Computed values

compound & space group & system & functional & remark & result & lab value \\
\hline
RaB$_{2}$O$_{4}$ & Pnnm, #58 & - & r²SCAN+rVV10 & - & magnetic moment 0.00 μB/atom & - \\
CsLaTh$_{2}$O$_{6}$(0001) surface & P$\bar{3}$m1, #164 & - & r²SCAN & - & semilocal ionisation energy 1.73 eV; semilocal electron affinity -1.47 eV & - \\
Ni26Rh2Pt49Cd & P3 & - & r²SCAN & - & largest atomic moment 1.17 μB; magnetisation 0.01 T; size of the spin polarisation at Fermi level 1 %; lead of parallel spins over the best other order -44 meV per magnetic atom & - \\
TaAu$_{2}$ & Cmcm, #63 & - & r²SCAN & - & shear modulus 67 GPa; Young's modulus 180 GPa & - \\
MgRh$_{2}$Pb$_{2}$(0001) surface & P$\bar{3}$m1, #164 & - & r²SCAN & - & surface energy 0.59 J/m2 & - \\
Al$_{2}$GeSe(210) surface & Pna2$_{1}$, #33 & - & r²SCAN & - & surface energy 0.69 J/m2 & - \\
Fe2Co & I4/mmm & (110) surface & r²SCAN & - & surface energy 2.69 J/m2 & - \\
LiMgZn$_{12}$AlGeF$_{32}$ & P1, #1 & - & r²SCAN+rVV10 & - & density 4.71 g/cm³; energy above competing phases 35 meV/atom; cohesive energy 4.00 eV/atom & - \\
Hf$_{6}$Sn$_{3}$C$_{4}$ & P$\bar{6}$m2, #187 & - & GGA-PBEsol & - & magnetic moment 0.00 μB/atom & - \\
Ca$_{4}$Fe$_{6}$Ni$_{5}$ & P$\bar{6}$2m, #189 & - & r²SCAN & - & bulk modulus 73 GPa & - \\
SnO2 & P21/c & - & HSE & - & theoretical band gap 3.18 eV & SnO2 (rutile, P42/mnm): band gap = 3.8 eV (powder, UV-vis-NIR diffuse reflectance) \\
Be$_{2}$GeSiN$_{4}$ & Pc, #7 & - & r²SCAN & - & volume 8.8 Å³/atom & - \\
ordered Ge$_{0.5}$Si$_{0.5}$B$_{3}$ & Imma, #74 & - & r²SCAN & - & electronic permittivity by r2SCAN 10.41 & - \\
CsNbTeO$_{6}$ & P312, #149 & - & r²SCAN & - & shear modulus 21 GPa; Young's modulus 56 GPa & - \\
IrVO$_{4}$ & P2$_{1}$/c, #14 & - & HSE & - & theoretical least direct gap 1.30 eV; density 8.38 g/cm³; energy above competing phases 21 meV/atom & - \\
perovskite CaFeO$_{3}$ & Pnma, #62 & - & r²SCAN+U & - & shear modulus 88 GPa; Young's modulus 226 GPa & - \\
KPb$_{14}$RuO$_{16}$ & P4mm, #99 & - & r²SCAN+rVV10 & - & volume 19.8 Å³/atom & - \\
PbSn$_{2}$GeTe$_{4}$ & R3m, #160 & - & r²SCAN+rVV10 & - & theoretical band gap 0.55 eV & - \\
ScMnCo & Imma, #74 & - & the RPA on formation and cohesion (on r²SCAN's orbitals) & from α-Mn and ferromagnetic hcp Co & formation energy by the RPA -0.18 eV per atom & - \\
Cs2BeAlTiO4(AsO4) & P21 & - & r²SCAN & - & bulk modulus 45 GPa & - \\
Rb$_{2}$Ta$_{2}$WTeO$_{12}$ & C2/m, #12 & - & r²SCAN & - & volume 15.3 Å³/atom & - \\
Sr$_{3}$Ni$_{6}$As$_{2}$P$_{4}$ & Immm, #71 & - & r²SCAN & - & volume 17.3 Å³/atom & - \\
CdBe3S4 & P21 & (10-1) surface & r²SCAN+rVV10 & - & surface energy 0.69 J/m2 & - \\
Y$_{7}$ThN$_{8}$ & Fm$\bar{3}$m, #225 & - & r²SCAN & - & shear modulus 120 GPa; Young's modulus 292 GPa & - \\